Simulation summary

We ran HSE06@PBE on NaInO2 (sodium indate) [R-3m] and found that its computed direct gap E_g,dir is 3.369 eV. As measured, it has a band gap of 3.9 eV (powder). We ran GW (G₀W₀@PBE) on LaLuO3 [P3m1] (remark: doubtful) and found that its computed direct gap E_g,dir is 5.465 eV. Experiment gives LaLuO3 (perovskite, Pnma) an optical gap of 5.6 eV. We ran PBE0@PBE on MgZn2O3 [C2] and found that its computed direct gap E_g,dir is 3.971 eV. In experiments on MgZn2O3 (alloy, P63mc), the band gap is 3.99 eV (film, optical transmission). We ran B3LYP on BN [F-43m] (+3% biaxial strain in the (111) plane, other dimensions held) and found that its computed direct gap E_g,dir is 10.37 eV. When BN (hexagonal (layered), P63/mmc) is measured, the smallest direct gap is 6.42 eV (film, 300 K, photocurrent excitation spectroscopy). We ran HSE06@PBE on Li3As [P63/mmc] and found that its computed direct gap E_g,dir is 2.462 eV. We ran LDA+U on HCoO2 [Cmcm] and found that its computed direct gap E_g,dir is 1.351 eV. When ordered Ba0.5Sr0.5Hf0.5Zr0.5O3 [F-43m] is calculated with HSE06, the computed direct gap E_g,dir is 5.009 eV. When La2PbZrO6 [R-3] is calculated with PBE, the computed direct gap E_g,dir is 2.753 eV. We ran GW (G₀W₀@PBEsol) on GeSi3O8 [Immm] (+1.5% biaxial strain in the (001) plane) and found that its computed direct gap E_g,dir is 6.164 eV. We ran LDA on ZnV2O6 (zinc metavanadate) [C2/m] (remark: doubtful: this method may have relaxed the cell to another structure than the given one) and found that its computed direct gap E_g,dir is 2.291 eV. When Cu2InGaO4 [P-3m1] is calculated with LDA, the computed direct gap E_g,dir is 0.776 eV. We ran PBE0 on AlVO4 (aluminium orthovanadate) [I-4m2] and found that its computed direct gap E_g,dir is 2.532 eV.